* Mg3BeSe2Te2 in R3m: HSE cell volume per atom 27.1 Å³ per atom
* dihafnium sulfide in P-3m1: optB88-vdW cell volume per atom 19.4 Å³ per atom
* rubidium hexachlorozirconate in R-3, +2.4% biaxial strain in the (11-20) plane: rVV10 cell volume per atom 29.3 Å³ per atom [lab value: unstrained Rb2ZrCl6 (Fm-3m): volume 29.29 Å³/atom (diffraction)]
* ordered Hf0.5Ti0.5PdW in Imm2: HSE cell volume per atom 17.0 Å³ per atom
* ScBiO3 in R-3, at 2 GPa: PET-MAD-S 1.6 (machine-learned potential) cell volume per atom 13.5 Å³ per atom [lab value: ScBiO3 (C2) at ambient pressure: volume 13.73 Å³/atom (diffraction)]
* SrIrCuZn in R3m, -1% uniaxial strain along [1-100]: r²SCAN cell volume per atom 21.1 Å³ per atom
* Cu2CdSiSSe3 in Cm: HSE cell volume per atom 21.9 Å³ per atom
* ordered ScCuSTe0.5Se0.5 in Cm: HSE cell volume per atom 21.1 Å³ per atom
* TiAuIn in P6_3/mmc: PET-OMat-S (machine-learned potential) cell volume per atom 18.9 Å³ per atom
* ordered Ta0.5Nb0.5N in Pmma: SCAN cell volume per atom 10.7 Å³ per atom
* NiSn in P6_3/mmc: r²SCAN cell volume per atom 17.0 Å³ per atom [lab value: volume 18.18 Å³/atom (diffraction)]
* Sn2PbO6 in Cm: N12 cell volume per atom 13.4 Å³ per atom
* ordered Y3CuAl0.5In1.5 in I4mm: GGA-PBEsol cell volume per atom 23.3 Å³ per atom
* Zn5Se2Te3 in R3m: LDA cell volume per atom 24.8 Å³ per atom
* ScSnSbTe4 in R3m, -2% uniaxial strain along [0001]: r²SCAN+rVV10 cell volume per atom 31.1 Å³ per atom
* Fe7Co in R-3m: EAM (force field) cell volume per atom 11.7 Å³ per atom
* Ca2MgTe3 in P-3m1: r²SCAN+D4 cell volume per atom 30.0 Å³ per atom
* GaAlBSb3 in Imm2: r²SCAN cell volume per atom 25.3 Å³ per atom
* thortveitite-type indium disilicate: r²SCAN cell volume per atom 12.0 Å³ per atom [lab value: volume 11.89 Å³/atom (300 K, diffraction)]
* L11 PtCu in R-3m, +4.5% biaxial strain in the (11-20) plane: MS1 cell volume per atom 14.1 Å³ per atom
* ordered GeS0.2Se0.6Te0.2 in R3m, +1% biaxial strain in the (0001) plane: GGA-PBEsol cell volume per atom 22.4 Å³ per atom
* Cs3PS3 in R3m, -1.5% uniaxial strain along [1-100]: GGA-PBEsol cell volume per atom 32.4 Å³ per atom
* MgTlO6I in P312, at 8 GPa: r²SCAN cell volume per atom 11.5 Å³ per atom
* BaNiPF in P4/nmm: HSE cell volume per atom 19.0 Å³ per atom